## LaPdSi in P-6m2, #187
BEEF-vdW results
average volume per atom: 22.7 Å³ per atom

## La$_{2}$Rh$_{3}$Ge in R-3m, #166
HSEsol results
average volume per atom: 18.3 Å³ per atom

## 1T-hafnium(IV) selenide, under an applied pressure of 2 GPa
r²SCAN+D3(BJ) results
average volume per atom: 23.8 Å³ per atom

## ordered MgAgGaSe$_{1.5}$S$_{1.5}$ in P1, #1
hybrid DFT (HSE06) results
average volume per atom: 23.8 Å³ per atom

## Mg2Zn3Se5 in R3m
MACE-MPA-0 (machine-learned potential) results
average volume per atom: 25.1 Å³ per atom

## PtCuGa in P6$_{3}$/mmc, #194
MACE-MPA-0 (machine-learned potential) results
average volume per atom: 14.0 Å³ per atom

## In4Ga2As3Sb3 in P3m1
PET-MAD-S 1.6 (machine-learned potential) results
average volume per atom: 29.7 Å³ per atom

## CuAgAl2O4 in I-4
vdW-DF2 results
average volume per atom: 12.9 Å³ per atom

## BaMg in P4/mmm, #123
AM05 results
average volume per atom: 39.9 Å³ per atom

## MgPt2Sn in I4/mmm
DFT (r2SCAN) results
average volume per atom: 16.8 Å³ per atom

## AlPSiS in P3m1, #156
HSE06+D3 results
average volume per atom: 21.5 Å³ per atom

## Ta$_{2}$O$_{5}$ (tantalum(V) oxide) in Pmmn, #59
DFT (r2SCAN) results
average volume per atom: 13.9 Å³ per atom
experiment: Ta2O5 (Pmmm): volume = 12.73 Å³/atom (diffraction)